* Co2NiCu2 (P3m1), Li substituting for Cu (site 4 of 4), 25% Li: DFT (PBEsol) lattice parameter along the a axis 2.474 angstrom, unit-cell parameter c 20.45 angstrom, ⟨d⟩ from the doped site to its 12 NNs 2.533 angstrom, change in average atomic volume 0.879 %
* Al$_{7}$P$_{2}$As$_{2}$Sb$_{3}$ (Cm), Se$_{As}$ center (site 1 of 2), 1 in 6: DFT (PBEsol) (remark: doubtful) net μ$_{spin}$ per cell 0.257 Bohr magnetons, largest single-site spin moment (m$_{max}$) 0.004 Bohr magnetons
* MgTiO$_{3}$ (C2/m), (0 0 1)-oriented surface, 12.7 Å film: r2SCAN meta-GGA ionization potential 6.84 eV
* Hf$_{3}$ZrC$_{2}$N$_{2}$ (Pmm2), O$_{N}$ center (next to 6 Hf), 25% O: DFT (PBEsol) electronic density of states near the Fermi level (within about 0.4 eV) 0.222 states/eV per atom
* WMoS2Se2 (Cm), sheet, 3 layers: HSE03 (remark: doubtful) ionization potential 5.36 eV
* MgCd, thin (110)-oriented layer, about 8 Å thick, with Ca for the outermost Cd: DFT-LDA electron work function 2.05 eV
* PtS$_{2}$ (P-3m1), atomically thin sheet, 4 layers: DFT (PBE) ionization potential 5.10 eV
* AlB$_{3}$As$_{4}$ (P-43m): HSE06 hybrid DFT calculated E$_{g}$ 1.57 eV
* Nb$_{2}$MoN$_{3}$ (Cmcm), neutral C$_{i}$ center, 36-atom cell, from the pure elements: DFT (PBE) (remark: doubtful: it includes the strain energy of another functional's geometry) defect formation energy 4.62 eV
* As$_{2}$Te$_{3}$ (C2/m), neutral V$_{Te}$ center (site 2 of 3), 30-atom cell, As-rich: PBE+D3(BJ) (remark: doubtful) defect formation energy 1.27 eV
* L21 TiCo$_{2}$Sn: r2SCAN+rVV10 electronic density of states near the Fermi level (within about 0.4 eV) 0.216 states/eV per atom, spin polarization around the Fermi energy 89.01 %, largest single-site spin moment (m$_{max}$) 1.208 Bohr magnetons; vs lab value: ordered moment 1.03 μB (for Co, Moment per Co)
* Hg$_{3}$Zn$_{2}$SeTe$_{4}$ (Cm), (0 1 0)-oriented surface, 6.7 Å film: PET-OMat-S+D3(BJ) (machine-learned potential) E$_{surf}$ 0.34 J/m2
* HfTi3Si4 (Pm): revTPSS electronic density of states near the Fermi level (within about 0.4 eV) 0.367 states/eV per atom
* sinoite (Si$_{2}$N$_{2}$O), (0 1 0)-oriented surface, 11.1 Å film: DFT (PBEsol) ionization potential 6.63 eV
* CuPt-ordered InAlP2 (R3m), (11-20) surface, 8.1 Å film: HSE06@PBE calculated direct gap E$_{g}$,dir 2.421 eV; vs lab value: Al0.5In0.5P (alloy, F-43m): smallest direct gap 2.61 eV (film, 6e+17 carriers per cm³, p-type cladding layer in laser structure, photoreflectance)
* Al$_{3}$PAs$_{2}$ (I-4m2), neutral V$_{As}$ center, 54-atom cell: RPBE (remark: doubtful: the moment doesn't fit the electron count, so bands are partly filled on this k-mesh) net μ$_{spin}$ per cell 0.556 Bohr magnetons, largest single-site spin moment (m$_{max}$) 0.088 Bohr magnetons